Calculated properties

trigonal hafnium niobium molybdenum carbide (HfNbMo₂C₂) in P3m1, no. 156
functional: PET-OMat-S (machine-learned potential)
volume: 13.8 Å³/atom

tetragonal Ir-Pd compound Ir₂Pd in I4/mmm, no. 139, ε_biax = -0.8% in the (001) plane
functional: LDA
computed band gap: 0.00 eV

ZrBr4 in P2/c
functional: GW (G0W0 from PBE)
computed smallest direct gap: 4.795 eV

tetragonal ordered PbS₀.₅Te₀.₅ in P4/nmm, no. 129
functional: CHGNet 0.3.0 (machine-learned potential)
volume: 32.0 Å³/atom

trigonal ordered In₀.₅Al₀.₅P in P3m1, no. 156
functional: HSE06@PBE
computed band gap: 2.15 eV
lab value: In0.5Al0.5P (alloy, F-43m): smallest direct gap 2.69 eV (film, 5 K)

trigonal zirconium molybdenum nitride (ZrMo₃N₄) in P3̄m1, no. 164, P3m1 chemical order, 12% hetero-pairs
functional: r²SCAN
volume: 10.5 Å³/atom

hexagonal SbB₂N₃ in P6₃/mcm, no. 193
functional: r2SCAN+rVV10
hole mass (harmonic mean over directions): 1.304 m_e

TlBiTeSe in C2/m
functional: AM05
electron effective mass: 0.10 m_e

cubic lithium copper sulfide (LiCuS) in F4̄3m, no. 216
functional: PBEsol
computed band gap: 0.97 eV
lab value: LiCuS (phase not stated): optical gap 2.5 eV (forbidden direct transition assumed, sputtered film, optical transmission and reflection)

orthorhombic gold palladium silicide (AuPdSi₂) in Cmcm, no. 63
functional: PET-OMat-S (machine-learned potential)
remark: doubtful: it relaxed to a cell whose proportions differ from the given one's by over 8%; without LO-TO splitting
highest zone-center phonon: 388 cm-1

tetragonal nickel indium arsenide (Ni₆InAs) in P4/mmm, no. 123, biaxially strained by +2.4% in the (100) plane, cell otherwise fixed
functional: rSCAN
remark: doubtful
density of states within about 0.2 eV of the Fermi level: 0.626 states/eV per atom

cubic lithium copper zirconium sulfide (LiCuZr₄S₈) in F4̄3m, no. 216
functional: SevenNet-l3i5 (machine-learned potential)
volume: 20.9 Å³/atom

orthorhombic lithium indium sulfide (LiInS₂) in Pna2₁, no. 33, [100], [010] shear strain component = +2.25%
functional: MACE-MPA-0 (machine-learned potential)
remark: without LO-TO splitting
highest zone-center phonon: 371 cm-1
lab value: unstrained LiInS2 (Pna21): highest zone-centre phonon 400.4 cm⁻¹ (single crystal, polarized infrared reflectivity fit)

rhombohedral scandium indium aluminum nitride (Sc₂In₂Al₃N₇) in R3m, no. 160, ε_biax = -3% in the (0001) plane
functional: r²SCAN
hole mass (harmonic mean over directions): 0.620 m_e
energy relative to the unstrained cell: 34.63 meV/atom
mean in-plane stress, positive in tension: -18.34 GPa

monoclinic Ga₃P₂N in Cc, no. 9, uniaxially strained by +1% along [100]
functional: HSE06@PBE
computed band gap: 1.91 eV

MgZn2S3 in P3m1
functional: MACE-MPA-0 (machine-learned potential)
volume: 21.2 Å³/atom